Simulation summary

PBE+D3 predicts that InCu (Pm-3m) has a mean density of states in a window of roughly ±0.2 eV centred on E_F of 0.402 states/eV per atom.
GFN1-xTB (tight binding) predicts that Ga4PN3 (P-43m) ((111)-plane biaxial strain: +2%, cell clamped out of plane) has a strain energy per atom of 7.496 meV/atom and a ⟨σ_∥⟩ (tension positive) of 3.774 GPa.
PBEsol predicts that AlTlSb2 (P-4m2) (keeping the InAlSb2 lattice) has a bulk modulus of 50 GPa.
PBE predicts that Sn3Cu2Ni6Pd (P-3m1) (at a pressure of 3 GPa) has a V/N of 13 Å³ per atom.
PBE predicts that Al2O3 (R-3) ((0001)-plane biaxial strain: +1.6%, cell clamped out of plane) has a theoretical E_g^dir of 5.382 eV. In the lab, unstrained Al2O3 (α (sapphire), R-3c) shows a band gap of 8.8 eV.
GLLB-SC predicts that ordered Cd0.5Zn0.5S (P3m1) (ε_[1-100] = -0.75%, uniaxial) has a m_e* of 0.18 mₑ.
PBEsol predicts that Pt2Ca (Fd-3m) (keeping the CaAl2 lattice) has a bulk modulus of 73 GPa.
PBEsol predicts that Ge2Sn3 (R-3m) has a mean density of states in a window of roughly ±0.2 eV centred on E_F of 0.177 states/eV per atom.
PBEsol gives NbLiNCl (P-6m2) a V/N of 13 Å³ per atom.
PBE predicts that B3 BeS (uniaxial [001] strain of -3%, laterally clamped) has a m_e* of 0.38 mₑ.
HSE06 predicts that a two-dimensional structure of MnPS3 (keeping the MnPSe3 lattice) has an E_vac − E_CBM of 4.4 eV.
PET-MAD-S 1.6 (machine-learned potential) gives ScTlF4 (P4/mmm) (ε_[001] = +2%, uniaxial) a V/N of 18 Å³ per atom.
r2SCAN predicts that PbHfBa2O6 (P4/mmm) has a heat of formation of -2.8 eV atom⁻¹.
PBEsol predicts that NiPt2Ru (P4/mmm) (ε_[110] = -2.4%, uniaxial) (remark: doubtful) has a mean carrier speed at the Fermi energy of 2.800 10⁵ m/s.
PBEsol predicts that delta′-NbN has a V/N of 10 Å³ per atom. Experiment gives it a volume of 10.55 Å³/atom (diffraction).
HSE06@PBE gives AlGaIn2S6 (P-6m2) a theoretical E_g^dir of 1.021 eV.
PBEsol predicts that Hg2SSe (P3m1) has a lowest q = 0 optical phonon frequency ν_opt (minus sign if imaginary) of 21.55 cm-1.
PBE predicts that CdBa2B6O12 (R-3) has a heat of formation of -2.5 eV atom⁻¹.
PBE+D3(BJ) predicts that PbZnO2 (P4/nmm) has a hole effective mass (harmonic mean over directions) of 0.768 mₑ.
MACE-MPA-0 (machine-learned potential) predicts that Ca2K2AsSb (P4mm) has a bulk modulus of 25 GPa.
HSE06@PBE predicts that B6N5P (P-62m) (at a pressure of 6 GPa) has a theoretical band-gap energy of 1.2 eV.
mBJ gives PbCdSe2 (Cm) a m_e* of 0.39 mₑ.
rSCAN predicts that SnGe2Si3N8 (C2) (remark: doubtful) has a hole effective mass (harmonic mean over directions) of 1.372 mₑ.
PET-OMat-S+D3(BJ) (machine-learned potential) gives zinc-blende InP (F-43m) (ε_[001] = +1.6%, uniaxial) a lowest q = 0 optical phonon frequency ν_opt (minus sign if imaginary) of 293.4 cm-1.